First-principles data

When Cr2 Ge6 Mo1 (#21) (keeping the MoCr₂Si₆ lattice) is calculated with DFT-PBE, the mean distance to the nearest neighbour is 2.485 Å and the mean distance from the Ge site to its 10 nearest neighbours is 2.559 Å. When Hf1 O4 Si1 (#119) (biaxial ε∥ = -1.5%, (001) plane) is calculated with GW (G0W0 from PBE), the calculated band gap is 6.16 eV. As measured, unstrained Hf1 O4 Si1 (amorphous) has a band gap of 6.0 eV. When Al3 N1 P1 Sb1 (#44) is calculated with DFT-PBE, the energy of formation is -0.35 eV per atom. When ordered ZnGa₀.₅In₁.₅O₄ (#166) (+2.4% biaxial strain in (0001), no Poisson relaxation) is calculated with DFT-r2SCAN, the energy relative to the unstrained cell is 15.14 meV/atom and the mean in-plane stress, positive in tension is 8.021 GPa. We ran PBE0@PBE on SiO2 (P6222) and found that its calculated band gap is 8.14 eV. Measurements on SiO2 (α-quartz, P3121) find a band gap of 8.9 eV. When Cl9 In5 (#167) is calculated with vdW-DF2 (remark: doubtful), the hole mass (harmonic mean over directions) is 3.060 m_e. When Mo2 Si6 W1 (#21) (uniaxially strained by +0.8% along [010]) is calculated with TPSS, the volume is 13.4 Å³ per atom. When Fe1 Ni1 (#187) is calculated with DFT-PBEsol, the mean Fermi velocity is 3.327 10⁵ m/s, the spin polarisation near the Fermi level is -47.54 % and the largest spin moment on one atom is 2.429 μB. As measured, Fe1 Ni1 (alloy, Fm-3m) has an ordered moment of 2.6 μB (for Fe, neutron diffuse scattering). When B1 HfC (uniaxially strained by -3% along [001]) is calculated with DFT-r2SCAN, the volume is 12.2 Å³ per atom. We ran mBJ on KCrAs2S7 (C2) (+2.4% biaxial strain in the (001) plane) and found that its net moment is 0.27 μB per atom. We ran PET-OMAD-S (machine-learned potential) on Cd2HgZnS4 (P3m1) (-1.6% biaxial strain in the (0001) plane) and found that its energy relative to the unstrained cell is 3.516 meV/atom and its mean in-plane stress, positive in tension is -1.527 GPa. When Li3SbO4 (P-43m) is calculated with PBEsol+D3(BJ), the hole mass (harmonic mean over directions) is 4.828 m_e. We ran DFT (LDA) on N2 O1 Ti1 Zr1 (#9) (biaxial ε∥ = -1%, (001) plane) and found that its hole mass (harmonic mean over directions) is 1.509 m_e. When rutile TiO2 (P42/mnm) (+3% biaxial strain in the (100) plane, other dimensions held) is calculated with DFT-PBE, the mean distance to the nearest neighbour is 1.993 Å, the shortest distance from O to its first shell of neighbours is 1.993 Å and the longest distance from O to its first shell of neighbours is 2.051 Å. We ran PET-OMat-S (machine-learned potential) on Fe4 Mn1 Ni3 Pd2 (#99) (uniaxially strained by +1.5% along [100]) and found that its energy relative to the unstrained cell is 2.122 meV/atom and its uniaxial stress, positive in tension is 2.382 GPa. We ran DFT-PBE on CsPbF2I (Pmmm) and found that its mean electron mass is 0.49 electron masses. We ran TPSS on TaWSSe3 (Pm) (+3% uniaxial strain along [100]) and found that its density of states within about 0.4 eV of the Fermi level is 0.322 states/eV per atom. When Co3 Ir1 Si8 (#65) is calculated with DFT-PBEsol, the density of states within about 0.4 eV of the Fermi level is 0.333 states/eV per atom. When ZrMnSn2 (Pmm2) (spins alternating (010) planes) is calculated with DFT-PBE, the density of states within about 0.4 eV of the Fermi level is 0.706 states/eV per atom, the largest spin moment on one atom is 3.953 μB and the energy relative to the ferromagnetic start is 49.96 meV per Mn atom. We ran DFT-PBE on hcp Sc (at 1.5 GPa) and found that its change in volume is -2.612 %. When Si2 Sr1 Zr1 (#38) (biaxial ε∥ = +0.5%, (001) plane) is calculated with DFT-PBEsol, the lattice constant a is 3.789 Å, the lattice constant b is 4.066 Å, the lattice constant c is 11.40 Å, the density is 4.446 g/cm³, the mean distance to the nearest neighbour is 2.668 Å and the shortest distance from Zr to its first shell of neighbours is 2.812 Å. We ran DFT-PBEsol on Mg1 O3 Zn2 (#119) (biaxial ε∥ = +1%, (100) plane) and found that its calculated band gap is 1.31 eV. In the lab, Mg1 O3 Zn2 (alloy, P63mc) shows a band gap of 3.99 eV (film, optical transmission). We ran BLYP on Fe4 Pd1 (#166) (remark: doubtful: it includes the strain energy of another functional's geometry) and found that its energy of formation is 0.05 eV per atom. When 2H-WS₂ is calculated with optB86b-vdW, the elastic constant C13 is 10.73 GPa, the elastic constant C33 is 50.23 GPa, the elastic constant C44 is 16.82 GPa and the Poisson's ratio (Hill average) is 0.208.